Calculated properties

When Al2BAs2Sb in Imm2, no. 44 is calculated with r²SCAN, the computed band gap is 1.1 eV.
When BaZnSi3 in I-4m2, no. 119 is calculated with HSE06, the formation energy is -0.2 eV per atom.
We ran B1WC on CoAsO4 in C2/m and found that its computed band gap is 3.5 eV.
In experiments on MgGeN2 (Pna21), the band gap is 4.28 eV (film, optical transmittance). We ran WC on MgGeN2 (magnesium germanium nitride) in I-42d, no. 122 (-3.6% equibiaxial strain in (110)) and found that its computed band gap is 2.6 eV.
When Sc2CH2 in P-3m1, no. 164 (+1% equibiaxial strain in (0001)) is calculated with r²SCAN, the lowest optical phonon at the zone centre (negative if imaginary) is 210.9 cm⁻¹.
We ran PET-MAD-S 1.6 (machine-learned potential) on Mg4LaGa3 in P4/mmm, no. 123 and found that its elastic constant C44 is 34.10 GPa, its Poisson's ratio (Hill average) is 0.256, its longitudinal speed of sound in a polycrystal is 4.748 km/s, its transverse speed of sound in a polycrystal is 2.720 km/s and its elastic Debye temperature is 318.8 K.
When Ti3Ta3Si4 in Amm2, no. 38 is calculated with PBEsol (remark: without LO-TO splitting), the highest zone-center phonon frequency is 483 cm⁻¹.
We ran PET-OMat-S (machine-learned potential) on LaCdSi in P63/mmc, no. 194 (remark: without LO-TO splitting) and found that its highest zone-center phonon frequency is 289 cm⁻¹.
We ran PBEsol on Pb3W2N6 in I4/mmm, no. 139 and found that its density of states within about 0.4 eV of the Fermi level is 0.110 states/eV per atom, its elastic constant C11 is 153.6 GPa, its elastic constant C12 is 162.2 GPa, its elastic constant C13 is 57.25 GPa, its elastic constant C33 is 131.3 GPa and its elastic constant C44 is 14.75 GPa.
We ran SevenNet-l3i5 (machine-learned potential) on Y2InC in R-3m and found that its lowest optical phonon at the zone centre (negative if imaginary) is 77.68 cm⁻¹.
We ran PBEsol on ZrTi2GeO8 in Pmmm, no. 47 (remark: doubtful) and found that its mean electronic relative permittivity is 6.372 and its long-wavelength refractive index (mean over directions) is 2.524.
In experiments on SrC2 (C2/c), the volume is 19.25 Å³/atom (diffraction). We ran HSE06 on strontium acetylide-II and found that its volume is 19 Å³ per atom.
We ran r²SCAN on L12 NbRu3 in Pm-3m, no. 221 (-1.6% equibiaxial strain in (111)) and found that its density of states within about 0.2 eV of the Fermi level is 1.004 states/eV per atom, its mean Fermi velocity is 5.261 10⁵ m/s, its energy relative to the unstrained cell is 14.50 meV/atom and its mean in-plane stress, positive in tension is -10.39 GPa.
We ran r²SCAN on Hf3TiCN3 in P3m1, no. 156 and found that its resistivity at 300 K is 30 μΩ cm.
We ran r²SCAN+SOC on Zr4Pt2CN in P-3m1 and found that its volume is 16 Å³ per atom.
We ran PBEsol on CaGa2SiP4 in I-42m, no. 121 and found that its computed band gap is 0.5 eV.
We ran LAK on BaCuSiGe2 in I4mm (remark: doubtful: it includes the strain energy of another functional's geometry) and found that its formation energy is -0.2 eV per atom.
We ran v2-sregTM on SrCa5S6 in C2/m (remark: doubtful) and found that its mean electron effective mass is 0.42 electron masses.
When Ti5NbRh2 in P-4m2, no. 115 is calculated with r²SCAN-L, the density of states within about 0.2 eV of the Fermi level is 1.317 states/eV per atom.
We ran r²SCAN on ZrCo2P2 in I4/mmm, no. 139 and found that its volume is 13 Å³ per atom.
When ZrPtSSe3 in Pm, no. 6 is calculated with LDA (remark: doubtful: it includes the strain energy of another functional's geometry), the formation energy is -0.9 eV per atom.
When CsRbLi2SnSe4 in P2, no. 3 is calculated with HSE06, the mean distance from the Sn site to its 4 nearest neighbours is 2.517 Å.
When Sn4CdSeTe4 in R3m (on the lattice of Sn4GeSeTe4) is calculated with PBEsol, the lowest optical phonon at the zone centre (negative if imaginary) is 39.49 cm⁻¹.
When CdHg2Cu2Te5 in R3m, no. 160 is calculated with r²SCAN+SOC (remark: doubtful: it includes the strain energy of another functional's geometry), the formation energy is -0.2 eV per atom.